[HSE06] Ga₂N₄SiZn (I4̄, #82): volume per atom = 10.8 A^3/atom
[r2SCAN+D4] GeS (germanium(II) sulfide) (Cmcm, #63): volume per atom = 24.3 A^3/atom [measured: GeS (Pnma): volume 20.54 Å³/atom (diffraction)]
[r²SCAN] Al₄CuScSiTi (Pmm2, #25): volume per atom = 15.3 A^3/atom
[r2SCAN+rVV10] AcLa₇O₈Se₂Te₂ (Amm2, #38): volume per atom = 21.6 A^3/atom
[r²SCAN] NaNbO₃ (sodium metaniobate) (R3m, #160): volume per atom = 12.4 A^3/atom [measured: NaNbO3 (Pbcm): volume 11.92 Å³/atom (diffraction)]
[r2SCAN+rVV10] BaSnTe₄Tl₂ (P4̄2₁c, #114): volume per atom = 35.3 A^3/atom
[r²SCAN] Bi₃InPt₄ (P6̄m2, #187): volume per atom = 22.3 A^3/atom
[r²SCAN] Lu₂O₉Zr₃ (P1̄, #2): volume per atom = 12.3 A^3/atom
[r²SCAN] NO₂Ti₂ (Pmmn, #59): volume per atom = 10.5 A^3/atom
[GGA-PBEsol] MgNi2Sb (Fm-3m): volume per atom = 14.1 A^3/atom [measured: volume 13.84 Å³/atom (diffraction)]
[r²SCAN] Fe2RuTe6 (P-31m): volume per atom = 22.0 A^3/atom
[HSEsol] AlLiO₄Ti (Imma, #74): volume per atom = 9.5 A^3/atom
[GGA-PBEsol] N₂SrTa (R3̄m, #166): volume per atom = 12.9 A^3/atom
[r2SCAN+rVV10] Bi₃S₂Te₂ (C2/m, #12): volume per atom = 32.1 A^3/atom
[r2SCAN+U] GeO₆W₂ (C2/c, #15): volume per atom = 12.3 A^3/atom
[r2SCAN+rVV10] Ba2BiCdO6 (Fm-3m): volume per atom = 15.2 A^3/atom
[r²SCAN] Mg₂O₉Ta₂V₂ (P3̄c1, #165): volume per atom = 10.8 A^3/atom
[r2SCAN+rVV10] CaSO4 (Pnma): volume per atom = 12.8 A^3/atom [measured: CaSO4 (Cmcm): volume 12.63 Å³/atom (diffraction)]
[r²SCAN] CGaNSi (P3m1, #156): volume per atom = 10.8 A^3/atom
[r2SCAN+rVV10] ordered Ge₀.₈Si₀.₂Te (R3m, #160): volume per atom = 27.0 A^3/atom
[r²SCAN] Zr2CO (I41/amd): volume per atom = 12.6 A^3/atom
[r²SCAN] Mg2Mn3O8 (C2/m): volume per atom = 10.0 A^3/atom
[GGA-PBEsol] Hg₂Se₆Ta₃ (P3m1, #156): volume per atom = 22.8 A^3/atom
[r2SCAN+rVV10] NaMnHTe (P-6m2): volume per atom = 19.2 A^3/atom